With HSE12s+SOC, we obtain for infinite-layer CuO2Sr (at 8 GPa) a calculated band gap Eg of 0.00 eV. As measured, CuO2Sr (phase not stated) at ambient pressure has an optical gap of 1.8 eV (charge-transfer gap).
With PET-OMat-S (machine-learned potential), we obtain for RuRhCo (P3m1) a bulk modulus K of 205 GPa.
Calculations on AgBi2Te4Ti (P2/m) (at 2 GPa) with GGA-PBEsol yield a crystal density of 8.655 g/cm³, an average nearest-neighbor distance of 2.863 angstrom and an average distance from the Ti site to its 6 nearest neighbors of 2.748 angstrom.
With Stillinger-Weber (force field), we obtain for Cd2Hg8SSe3Te6 (Pm) an average volume per atom of 31.1 Å^3/atom.
Calculations on Be3STe3Zn (Imm2) (Cm order with 42% unlike pairs) with HSE12 (remark: doubtful: it includes the strain energy of another functional's geometry) yield an energy per atom referenced to the R3m atomic arrangement of 6.795 meV per atom.
Calculations on InLaZn (P6_3mc) with r²SCAN yield an a-axis length of 4.773 angstrom, a c lattice constant of 7.842 angstrom, a crystal density of 6.849 g/cm³ and an average nearest-neighbor distance of 2.937 angstrom.
Calculations on Ge6Si5Sn (P3m1) with PET-OMat-S (machine-learned potential) yield a second-order elastic constant C44 of 38.83 GPa, a Poisson's ratio νH in the Hill approximation of 0.223, a hardness (Vickers, empirical estimate) of 6.669 GPa, a speed of sound (longitudinal, polycrystalline) of 5.462 km s⁻¹, a vt (polycrystal) of 3.260 km s⁻¹ and an elastic Debye temperature θD of 377.0 K.
Calculations on AlGaRh2Ti2 (P-6m2) with LAK (remark: doubtful: it includes the strain energy of another functional's geometry) yield an E_f of -0.75 eV/atom.
With optPBE-vdW, we obtain for HfSe10Zr (Amm2) (-3.6% biaxial strain in the (001) plane, other dimensions held) a strain energy of 28.04 meV per atom and an average in-plane stress (σxx + σyy)/2 (tensile > 0) of -4.848 GPa.
Calculations on BaLuLiS2Te (Cmcm) with r²SCAN yield an E_f of -1.97 eV/atom.
Calculations on AlCo3Ru3 (R3m) (-3.6% uniaxial strain along [0001]) with SevenNet-0 (machine-learned potential) (remark: not the ground state) yield a strain energy of 11.71 meV per atom and a uniaxial stress σ (positive in tension) of -7.724 GPa.
Calculations on Au3Fe3Mn2Pt4 (P2/m) (on the lattice of Fe3Mn2Pt4Ni3) with GGA-PBEsol yield an average nearest-neighbor distance of 2.562 angstrom and an average distance from the Au site to its 12 nearest neighbors of 2.616 angstrom.
Calculations on F6NO2Pt (Cmmm) (at 4 GPa) with TM yield a density of electronic states g(E) within roughly 0.2 eV on either side of the Fermi level of 0.565 states/eV per atom, a spin polarisation near the Fermi level of -78.67 % and a largest atomic spin magnetic moment of 0.457 μB.
Calculations on CrRuP (Pnma) (+2.4% biaxial strain in the (001) plane, other dimensions held) with HSE yield a magnetization M of 0.00 μB per atom.
With LAK, we obtain for Rb2GeBr2I2 (I4/mmm) (-2% biaxial strain in the (001) plane) an average electron effective mass of 0.19 m_e.
Calculations on A15 AuZr3 (+3% biaxial strain in the (111) plane, other dimensions held) with GGA-PBEsol (remark: doubtful) yield a strain energy of 29.71 meV per atom.
Calculations on Y2Ru3Ag (R-3m) with BEEF-vdW yield an average volume per atom of 18.8 Å^3/atom.
With r2SCAN+rVV10, we obtain for AgAuS2 (C2/m) an E_f of -0.16 eV/atom.
Calculations on BaF6Nb (Fm-3m) with r²SCAN yield an average volume per atom of 23.8 Å^3/atom.
Calculations on C18H14O2S2 (P-1) (at 1 GPa) with PET-MAD-S 1.6+D3(BJ) (machine-learned potential) yield an average volume per atom of 9.5 Å^3/atom. Measurements on C18H14O2S2 (P-1) at ambient pressure find a volume of 10.94 Å³/atom (293 K, diffraction).
Calculations on AgGaHg2S2Se2 (Cm) (on the lattice of AgCd2GaS2Se2) with HSEsol yield a calculated smallest direct gap of 0.552 eV.
With HSE, we obtain for Ca4N2ClI (R-3m) an E_f of -1.44 eV/atom.
With GGA-PBEsol, we obtain for N2Ti3V (Imma) an a-axis length of 5.928 angstrom, a b-axis length of 6.941 angstrom, a c lattice constant of 6.756 angstrom, a crystal density of 5.318 g/cm³ and an average nearest-neighbor distance of 2.015 angstrom.
With r²SCAN, we obtain for AsB4In2PSb4 (Cm) an average distance from the B site to its 4 nearest neighbors of 2.163 angstrom.
Calculations on Rb2SnSeTe (P21/m) with HSE yield a calculated band gap Eg of 1.27 eV.
Calculations on Mn2SrTe3 (P-3m1) with LDA (remark: not the ground state) yield a density of electronic states g(E) within roughly 0.2 eV on either side of the Fermi level of 0.320 states/eV per atom, a spin polarisation near the Fermi level of 19.36 % and a largest atomic spin magnetic moment of 4.154 μB.
Calculations on CdPb5SeTe5 (P3m1) with r²SCAN yield an average electron effective mass of 0.16 m_e.
Calculations on Cd3Hg2SSe4 (R3m) (+1% uniaxial strain along [0001]) with Stillinger-Weber (force field) yield a strain energy of 0.672 meV per atom and a uniaxial stress σ (positive in tension) of 0.794 GPa.
Calculations on potassium hexafluoroiodate (KIF6) (R-3m) with HSE yield a calculated band gap Eg of 5.06 eV.
With PET-OMAD-S (machine-learned potential), we obtain for CSiTa2 (P6_3/mmc) an average volume per atom of 13.6 Å^3/atom.
Calculations on Ga5P2AsSb2 (I-4m2) with r²SCAN yield a calculated smallest direct gap of 0.657 eV.
With HSE, we obtain for Ba2MnO8P2 (C2/m) (+0.8% biaxial strain in the (001) plane) (remark: doubtful) an orientationally averaged effective hole mass (harmonic average) of 1.734 m_e.